Simulation summary

With r²SCAN+U, we obtain for WMo2O6 in P-31m, trigonal a ΔHf of -2.08 eV atom⁻¹.
With DFT-r2SCAN, we obtain for AlVO4 in P2/c a ΔHf of -2.79 eV atom⁻¹.
Calculations on In16O17 in Amm2 with strained cells' stresses (r²SCAN) yield a longitudinal modulus CL as entered in AMSET of 138 GPa.
Calculations on Y3ThN4 in Pm-3m, cubic (spin-orbit: if heavy) with the Boltzmann equation for a metal (r²SCAN, scaled by Ziman's formula, with PBEsol's spin-orbit correction) yield a r2SCAN Ziman electron-phonon resistivity at 77 K, SOC-corrected where applicable of 0.90 μΩ-cm.
With DFT-r2SCAN, we obtain for phenakite (beryllium silicate) a ΔHf of -3.01 eV atom⁻¹. As measured, it has a formation enthalpy of -2143.1 kJ/mol (phenakite, 298 K).
With DFT-r2SCAN, we obtain for alpha-Ti in P63/mmc a spread of the SC gap Δ(k) over the FS (r2SCAN, incl. any SOC correction) of 63 %, a clean-limit λL (r2SCAN, SOC-corrected where applicable) of 63 nm, a ξ0 (clean limit, r2SCAN + any SOC correction) of 148 nm, a product λ⟨ω²⟩ of EPC constant and mean square phonon frequency in r2SCAN, with any SOC correction of 229 meV² and an Allen–Dynes logarithmic average frequency of 16.8 meV.
With DFT-PBEsol, we obtain for L21 MgNi2Sb a V/N of 14.1 Å3/atom. In the lab, it shows a volume of 13.84 Å³/atom (diffraction).
With DFT-r2SCAN, we obtain for Al3Sb4 in R3m (carriers: holes, per-atom: 0.1) a r2SCAN Tc for p-type doping of 0.1 holes per atom of 0.3 K, an anisotropic Tc at a doping of 0.1 holes per atom (r2SCAN) of 0.3 K, a r2SCAN electron-phonon coupling constant λ at a doping of 0.1 holes per atom of 0.38 and a logarithmic average phonon frequency ω_log at 0.1 holes per atom in r2SCAN of 11.2 meV.